Calculated properties

In the lab, CdSiO3 (P21/c) shows a volume of 12.62 Å³/atom (293 K, diffraction). DFT (PBE) predicts that CdSiO3 in C2/m has an atomic volume of 12.6 Å3/atom.
SevenNet-l3i5 (machine-learned potential) gives La2GaAlO6 in I4/m an atomic volume of 11.6 Å3/atom.
Experimentally, Si (Fd-3m) has a volume of 20.02 Å³/atom (298 K, diffraction). r2SCAN meta-GGA predicts that open-framework Si (Si24) in Cmcm has an atomic volume of 21.7 Å3/atom.
DFT (PBEsol) gives MgTe in P63mc an atomic volume of 33.4 Å3/atom.